Experimentally, RhI3 (C2/m) has an optical gap of 1.2 eV (powder). Within r²SCAN+rVV10, RhI3 in R-3 is found to have a calculated band gap of 1.22 eV.
MnLi$_4$Si$_2$S$_7$ in Cc was studied in DFT-HSE06, where its calculated least direct gap equals 4.19 eV.
Within r²SCAN+rVV10, C$_4$H$_{12}$CaO$_{10}$ in P$\bar{1}$ is found to have an elastic constant (C11) of 62.4 GPa, an elastic constant (C12) of 20.8 GPa, an elastic constant (C13) of 29.0 GPa, an elastic constant (C22) of 55.6 GPa, an elastic constant (C23) of 36.7 GPa and an elastic constant (C33) of 77.1 GPa.
Within DFT-r2SCAN, Pb2YTaO6 in C2/m is found to have a calculated least direct gap with spin-orbit coupling of 2.32 eV.
RhFeCa$_3$O$_6$ in R$\bar{3}$c was studied in r²SCAN+U shifted to the HSE06 gap, where its onset of direct absorption at 1 per μm equals 3.00 eV, its calculated onset above band gap equals 0.16 eV, its onset of direct absorption at 10 per μm equals 3.19 eV, its direct absorption at 589 nm equals 0.00 per μm and its efficiency of an ideal solar cell 0.5 μm thick by direct absorption equals 4.5 %.
C13H13AgN4O3S in P-1 was studied in r²SCAN+rVV10, where its energy of formation equals -0.13 eV per atom.
Within r²SCAN+U, CaVO2 in R-3m is found to have an electron density of states mass of 3.2 m_e, an effective density of conduction states at 300 K of 1.4e+20 per cm³, a distance to the next conduction band of its spin of 0.07 eV, a hole mass of 11 m_e, a hole density of states mass of 19 m_e and an effective density of valence states at 300 K of 2e+21 per cm³.
Within DFT-r2SCAN, PtPd$_4$La$_2$Ge$_3$ in P$\bar{4}$m2 is found to have a unscreened plasma energy of free electrons of 4.58 eV, a least unscreened plasma energy over polarisations of 2.84 eV, a lowest plasmon of 13.03 eV, a plasmonic quality −ε1/ε2 at 633 nm of 0.22, a sunlight absorbed by an opaque piece of 40 % and a daylight through a 10 nm film of 33 %.
The 119Sn Mössbauer spectrum of SnCuNb in Pnma was studied in DFT-r2SCAN, where its isomer shift against CaSnO3 or SnO2 (Sn) equals 1.48 mm/s, its quadrupole splitting (Sn) equals -0.80 mm/s, its field gradient Vzz (Sn) equals 9.35 ×10²¹ V/m² and its field gradient's asymmetry (Sn) equals 0.47.
Within DFT-r2SCAN, NbTiB$_4$ in Immm is found to have a shear modulus of 247 GPa, a Young's modulus of 572 GPa, a Poisson ratio of 0.16, a density of 5.73 g/cm³, a hydrostatic bulk modulus of 278 GPa and a universal anisotropy index of 0.16.
AsHS$_2$ in Pna2$_1$ was studied in r²SCAN+rVV10, where its hole mass (along c) equals 1.5 m_e, its hole mass (along b) equals 2.2 m_e and its hole mass (along a) equals 7.2 m_e.
Within DFT-r2SCAN, Sn$_2$CuPd$_9$ in P4/mmm is found to have a mean Bader basin volume (Pd) of 15.9 Å³, a mean Bader basin volume (Cu) of 11.6 Å³ and a mean Bader basin volume (Sn) of 15.3 Å³.
Within r²SCAN+rVV10, DyHCl$_2$ in P6$_3$/mmc is found to have an electron density of states mass of 1.7 m_e, an effective density of conduction states at 300 K of 5.4e+19 per cm³, a distance to the next conduction band of 0.00 eV, a hole mass of 1.6 m_e, a hole density of states mass of 1.9 m_e and an effective density of valence states at 300 K of 6.5e+19 per cm³.
MoW$_3$Se$_4$S$_4$ in P3m1 was studied in r²SCAN+rVV10, where its bulk over shear modulus equals 1.39, its longitudinal sound speed equals 3.74 km/s, its transverse sound speed equals 2.27 km/s, its mean sound speed equals 2.50 km/s, its Debye temperature equals 278 K and its minimum lattice thermal conductivity equals 0.64 W/(m K).
Within r²SCAN+U, MoK$_2$RbO$_4$ in Fmm2 is found to have a volume of 19.5 Å³ per atom.
HgCuAg$_2$Cl$_6$ in P1 was studied in r²SCAN+rVV10, where its hole mass (at 11° from [101]) equals 2.7 m_e, its hole mass (normal to the ac plane) equals 13 m_e and its hole mass (at 9° from [10−1]) equals 17 m_e.
Within DFT-r2SCAN, In$_3$Sr$_2$Ba$_3$ in Immm is found to have an energy of formation of -0.39 eV per atom.
Zr$_3$PbK$_2$O$_8$ in R3m was studied in DFT-r2SCAN, where its volume equals 16.9 Å³ per atom.
Within DFT-r2SCAN, Ga$_4$IrNiY$_2$ in Amm2 is found to have a volume of 17.8 Å³ per atom.
Pt$_2$RuV$_2$ in C2/m was studied in DFT-r2SCAN, where its largest spin moment within a sphere equals 1.12 μB.
MgCs$_2$Br$_3$Cl in Immm was studied in r²SCAN+rVV10, where its calculated least direct gap equals 4.94 eV.
Cs4YF7 in C2/m was studied in DFT-r2SCAN, where its mean Bader charge (Cs) equals 0.90 e, its mean Bader charge (Y) equals 2.37 e and its mean Bader charge (F) equals -0.86 e.
Within r²SCAN+rVV10, C$_{11}$H$_{10}$F$_3$IN$_2$O$_3$S in P$\bar{1}$ is found to have an electrons per atom (filled shells, C 2p) of 2.7, a band centre from the valence band top (filled shells, C 2p) of -4.90 eV, an electrons per atom (filled shells, H 1s) of 0.7, a band centre from the valence band top (filled shells, H 1s) of -5.72 eV, an electrons per atom (filled shells, O 2p) of 4.9 and a band centre from the valence band top (filled shells, O 2p) of -2.57 eV.
ordered Sr$_{0.2}$Ca$_{0.8}$Au in P4/mmm was studied in DFT-r2SCAN, where its bulk modulus equals 53 GPa.